HSE12+SOC gives Al$_2$CaRu (space group P4/mmm) (in the CaRuGa$_2$ lattice) a computed band gap of 0.0 eV.
PBE0-1/3+SOC gives CsNa$_2$O$_6$RbZr$_2$ (space group Amm2) a computed band gap of 6.8 eV.
Experiment gives unstrained La2O3 (P-3m1) a band gap of 6.0 eV (indirect, approximate). mTASK gives A-type lanthanum oxide (uniaxial strain ∥ [1$\bar{1}$00]: -1%) a computed band gap of 5.5 eV.
DFT (LDA) gives Pd$_2$PtV (space group P4/mmm) a lowest optical phonon at the zone centre (negative if imaginary) of 127.3 cm⁻¹.
DFT-PBEsol predicts that AuH$_5$K$_2$ (space group I4mm) (remark: without LO-TO splitting) has a top optical phonon of 2029 cm-1.
Experimentally, unstrained SnS2 (2H polytype, hexagonal layered, P-3m1) has a band gap of 2.48 eV (single crystal, 0 K, FTIR optical absorption). DFT (LDA) predicts that 2H-tin disulfide (space group P$\bar{3}$m1) (uniaxial strain ∥ [11$\bar{2}$0]: +0.8%) has a computed band gap of 1.2 eV.
Experimentally, Ga2Se2Te (I41md) has a volume of 28.26 Å³/atom (diffraction). DFT (LDA) predicts that Ga2Se2Te (space group I41md) has a volume of 27 Å³/atom.
DFT-r2SCAN gives TiO2-II (space group Pbcn) (-1.5% biaxial strain in the (001) plane) a longest distance from Ti to its first shell of neighbours of 2.060 Å and a strain normal to the (001) plane of 1.273 %.
PET-OMAD-S (machine-learned potential) gives MoV$_2$ (space group Fd$\bar{3}$m) a volume of 14 Å³/atom.
DFT-HSE06 gives AuCu$_2$S$_4$Si (space group I$\bar{4}$2m) a density of states within about 0.2 eV of the Fermi level of 0.495 states/eV per atom.
N12 gives GaNbO4 (space group F-43m) (+0.75% uniaxial strain along [110]) an energy relative to the unstrained cell of 0.180 meV/atom and a uniaxial stress, positive in tension of 0.366 GPa.
DFT-PBEsol predicts that In4Ga2P3Bi3 (space group Pmm2) (remark: doubtful; metallic, and in good metals electrons carry most of the heat; the lattice part leaves out scattering by electrons, so may be too high) has a mean lattice thermal conductivity at 300 K of 1.163 W/(m K) and a mean lattice thermal conductivity at 300 K with a single isotope of each element of 1.168 W/(m K).
DFT-r2SCAN gives Au$_2$Nb$_3$ (space group I4/mmm) (biaxially strained by +1.2% in the (001) plane) a density of states within about 0.2 eV of the Fermi level of 0.642 states/eV per atom, an energy relative to the unstrained cell of 4.542 meV/atom and a mean in-plane stress, positive in tension of 3.315 GPa.
DFT-HSE06 gives Au$_2$Y$_2$Zn (space group Cmmm) (remark: without LO-TO splitting) a top optical phonon of 178 cm-1.
When unstrained Ni3V (I4/mmm) is measured, the volume is 11.31 Å³/atom (diffraction). r2SCAN+rVV10 predicts that D022 Ni$_3$V (space group I4/mmm) (biaxially strained by +1.5% in the (001) plane) has a volume of 11 Å³/atom.
r2SCAN+SOC gives Al$_4$Cu$_2$Ir (space group Cmmm) a volume of 14 Å³/atom.
DFT-PBEsol gives Ga2Al5P4Sb3 (space group R3m) (+1.5% biaxial strain in the (11-20) plane) (remark: without LO-TO splitting) a top optical phonon of 427 cm-1.
DFT-PBEsol predicts that C$_4$Ca$_3$MgN$_8$ (space group R$\bar{3}$m) has a computed band gap of 3.5 eV.
DFT (LDA) predicts that Hg2Cd4S3Se3 (space group P3m1) has a volume of 26 Å³/atom.
DFT-PBEsol predicts that Hg$_3$Mg$_2$Se$_7$Zn$_2$ (space group P1) has a mean electron mass of 0.06 m_e.
DFT-HSE06 predicts that C$_3$NbSiW (space group P3m1) (biaxially strained by -1.6% in the (10$\bar{1}$0) plane) has a volume of 12 Å³/atom.
MACE-MPA-0 (machine-learned potential) gives AlBa$_6$GaO$_{10}$ (space group I$\bar{4}$2m) an energy of formation of -2.6 eV/atom.
rSCAN gives zinc-blende SiGe (space group F-43m) (+0.5% uniaxial strain along [110]) an energy relative to the unstrained cell of 0.263 meV/atom and a uniaxial stress, positive in tension of 0.785 GPa.
MS-B86bl predicts that CuGeHfSi (space group P4/nmm) has an energy of formation of -0.5 eV/atom.
r2SCAN-L gives Hf$_2$S$_4$SeSnTe (space group Cm) a density of states within about 0.4 eV of the Fermi level of 0.172 states/eV per atom.
LDA+SOC gives merenskyite (palladium ditelluride) (uniaxial strain ∥ [11$\bar{2}$0]: -2%) a density of states within about 0.2 eV of the Fermi level of 0.511 states/eV per atom and a mean Fermi velocity of 5.959 10⁵ m/s.
N12-SX gives InTe$_2$Y (space group Cm) a volume of 35 Å³/atom.
optB88-vdW gives ordered PdIn$_{0.5}$Al$_{0.5}$ (space group P4/mmm) a computed band gap of 0.0 eV.
SevenNet-0 (machine-learned potential) predicts that CuNiRu (space group P4mm) (in the CoNiCu lattice) has a lowest optical phonon at the zone centre (negative if imaginary) of 80.05 cm⁻¹.
r2SCAN+D3(BJ) predicts that As4Se3SCl4 (space group Cm) has a mean electron mass of 0.51 m_e.
DFT-r2SCAN predicts that NbNi4Ga (space group C2/m) (-2% biaxial strain in the (010) plane) has a volume of 12 Å³/atom.
HSE12s gives CaGe$_2$MgP$_4$ (space group I$\bar{4}$) a computed band gap of 1.6 eV.